Calculated properties

PtAl₄ (R3̄m)
functional: RPA@PBEsol
remark: doubtful: it includes the strain energy of another functional's geometry
energy of formation: -0.33 eV/atom

Cr₂PdNi₃P₃ (Amm2)
functional: TPSS
remark: doubtful: it includes the strain energy of another functional's geometry
energy of mixing from PdNiP and CrNiP in the P-62m structure: -14.63 meV/atom

wurtzite MgSe (P63mc), +1.5% biaxial strain in the (11-20) plane
functional: r²SCAN
energy relative to the unstrained cell: 2.748 meV/atom
mean in-plane stress, positive in tension: 1.131 GPa

Sr₄Ga₆O₁₂Te (I4̄3m)
functional: GGA-PBEsol
remark: doubtful
hole mass (harmonic mean over directions): 6.027 m_e

Ga₂GeTe (I4̄2d), biaxial ε_∥ = +2%, (001) plane
functional: GGA-PBEsol
volume: 26.8 Å³/atom

VPt₃Zn₂ (P4/mmm)
functional: HSEsol
density of states within about 0.2 eV of the Fermi level: 0.367 states/eV per atom
shear modulus (Hill average): 97.72 GPa
Young's modulus (Hill average): 256.6 GPa
elastic constant C11: 425.5 GPa
elastic constant C12: 112.7 GPa
elastic constant C13: 170.0 GPa

trigonal BaSi2 (P-3m1)
functional: MN12-SX
density of states within about 0.2 eV of the Fermi level: 0.286 states/eV per atom
mean Fermi velocity: 6.269 10⁵ m/s

tetragonal BaO₂ (I4/mmm), ε_[100] = -2%, uniaxial
functional: r²SCAN
remark: doubtful: two programs disagree under PBEsol
lattice constant c: 6.875 Å
measured: unstrained BaO2 (C11, tetragonal, I4/mmm): a = 3.816, c = 6.851 Å

Mg2CdZnSe3S (Amm2)
functional: r²SCAN+D3(BJ)-ATM
remark: doubtful: it includes the strain energy of another functional's geometry
energy of formation: -1.16 eV/atom

ordered IrSi₀.₅Ge₁.₅ (Pm)
functional: HSE12s
density of states within about 0.4 eV of the Fermi level: 0.280 states/eV per atom
energy of mixing from IrGe2 and IrSi2 in the Pnnm structure: -2.039 meV/atom

PbCd₂S₃ (Imm2)
functional: AM05
calculated smallest direct gap: 2.026 eV

Ba₂SrSO₆ (Fm3̄m), under 1.5 GPa
functional: r²SCAN
lattice constant a: 8.152 Å
density: 6.011 g/cm³
mean distance to the nearest neighbour: 2.003 Å
shortest distance from Sr to its first shell of neighbours: 2.385 Å
longest distance from Sr to its first shell of neighbours: 2.385 Å
change in volume: -1.139 %

ordered LiBaP₀.₅As₀.₅ (P6̄m2)
functional: HLE16
hole mass (harmonic mean over directions): 0.492 m_e

TiNbGe (I4/mmm)
functional: HSE
volume: 16.8 Å³/atom

CaIrPtO₆ (P312)
functional: GGA-PBEsol
net moment: 0.32 μB/atom

beta-CuAlO₂
functional: AM05
volume: 10.9 Å³/atom
measured: CuAlO2 (R-3m): volume 10.04 Å³/atom (diffraction)

NbTiN (P31m)
functional: optB88-vdW
density of states within about 0.2 eV of the Fermi level: 0.478 states/eV per atom

ZrNi₂In (P6₃/mmc)
functional: MACE-MPA-0 (machine-learned potential)
elastic constant C44: 53.38 GPa
Poisson's ratio (Hill average): 0.311
longitudinal speed of sound in a polycrystal: 5.093 km/s
transverse speed of sound in a polycrystal: 2.665 km/s
elastic Debye temperature: 350.1 K

Zn₃Ag (P6̄m2)
functional: TM
remark: doubtful
density of states within about 0.2 eV of the Fermi level: 0.214 states/eV per atom
mean Fermi velocity: 11.24 10⁵ m/s

Mg₆Pd₂Al (P3̄m1)
functional: TM
density of states within about 0.2 eV of the Fermi level: 0.274 states/eV per atom

Te₂Se (R3m), biaxial ε_∥ = +1.2%, (0001) plane
functional: rev-vdW-DF2
energy relative to the unstrained cell: 1.785 meV/atom
mean in-plane stress, positive in tension: 0.787 GPa

ZrCo₃Al₂ (P4/mmm)
functional: HSE
volume: 12.6 Å³/atom

Pt₅Al (P6̄2m)
functional: GGA-PBEsol
bulk modulus: 259 GPa

ZrTi2NbN4 (R3m)
functional: r²SCAN
density: 6.683 g/cm³
mean distance to the nearest neighbour: 2.167 Å
lattice constant a: 3.084 Å
lattice constant c: 30.39 Å
mean distance from the Nb site to its 6 nearest neighbours: 2.213 Å